Simulation summary

Calculations on monoclinic NiCu2Sn4 [C2/m, monoclinic] (uniaxial strain ε = +2% along [001]) with DFT-PBEsol yield a mean atomic volume of 18.7 Å³ per atom.
Calculations on tetragonal SrCa2Zn [P4mm, tetragonal] with DFT (LDA) yield a mean atomic volume of 32.2 Å³ per atom.
Calculations on FeAu3 [Pmmn] with DFT-HSE06 yield a mean atomic volume of 16.8 Å³ per atom.
With vdW-DF-C09, we obtain for trigonal AsSeCl [P3m1, trigonal] ((0001) plane strained biaxially by -1.5%) a mean atomic volume of 22.8 Å³ per atom.
When SrIn2O4 (Pnma) is measured, the volume is 13.10 Å³/atom (diffraction). With MACE-MPA-0 (machine-learned potential), we obtain for SrIn2O4 [P21/m] a mean atomic volume of 15.2 Å³ per atom.
Calculations on tetragonal Zn2Cu [P4/nmm, tetragonal] ((001) plane strained biaxially by -2.4%) with DFT-PBEsol yield a mean atomic volume of 12.9 Å³ per atom.
With DFT (LDA), we obtain for MgZn3Se2STe [Pm] a mean atomic volume of 23.1 Å³ per atom.
Calculations on monoclinic Si4GeSn3 [P2, monoclinic] (uniaxial strain ε = +1.2% along [001]) with r2SCAN+SOC yield a mean atomic volume of 25.6 Å³ per atom.
Calculations on SrCa2NP [P4/mmm] with PET-OMAD-S+D3(BJ) (machine-learned potential) yield a mean atomic volume of 21.0 Å³ per atom.
With DFT-PBEsol, we obtain for tetragonal Au2InGaTe4 [I-42m, tetragonal] a mean atomic volume of 31.1 Å³ per atom.
Calculations on hexagonal CrAu2 [P63/mmc, hexagonal] with DFT-HSE06 (remark: not the ground state) yield a mean atomic volume of 17.6 Å³ per atom.
With MS-PBEl, we obtain for Ta5Au [Cmmm] a mean atomic volume of 17.5 Å³ per atom.
Calculations on monoclinic Al3InS6 [Cm, monoclinic] with SCAN+rVV10 yield a mean atomic volume of 25.0 Å³ per atom.
With DFT (LDA), we obtain for ε-indium monoselenide [P-6m2, hexagonal] (uniaxial strain ε = +2.4% along [0001]) a mean atomic volume of 28.0 Å³ per atom.
Calculations on orthorhombic HgZn2SSe2 [Imm2, orthorhombic] with DFT-r2SCAN yield a mean atomic volume of 23.7 Å³ per atom.
With DFT-PBEsol, we obtain for cubic NbW [Fd-3m, cubic] (uniaxial strain ε = -3% along [001]) a mean atomic volume of 16.2 Å³ per atom.
Calculations on Ta2Nb2CN [P-3m1] with DFT-PBEsol yield a mean atomic volume of 13.5 Å³ per atom.
Calculations on orthorhombic W2Nb2CN3 [Amm2, orthorhombic] with MACE-MPA-0 (machine-learned potential) yield a mean atomic volume of 10.5 Å³ per atom.
Experiment gives Bi2O3 (P-421c) a volume of 16.88 Å³/atom (diffraction). With DFT (LDA), we obtain for rhombohedral bismuth(III) oxide [R-3c, rhombohedral] a mean atomic volume of 15.4 Å³ per atom.
With DFT-r2SCAN, we obtain for tetragonal TaPdZn2 [P4/mmm, tetragonal] a mean atomic volume of 14.8 Å³ per atom.
With DFT-r2SCAN, we obtain for monoclinic CuNiO2 [C2/m, monoclinic] ((001) plane strained biaxially by -1%) (remark: doubtful) a mean atomic volume of 9.4 Å³ per atom.
With DFT (LDA), we obtain for VBiO5 [C2/c] (+1.5% biaxial strain in the (001) plane) a mean atomic volume of 15.6 Å³ per atom.
Calculations on monoclinic Sc3Co6CdIn2 [C2/m, monoclinic] with DFT-HSE06 yield a mean atomic volume of 14.5 Å³ per atom.
With HISS+SOC, we obtain for monoclinic Ba2ZnCd3Al2Si2 [C2, monoclinic] a mean atomic volume of 23.7 Å³ per atom.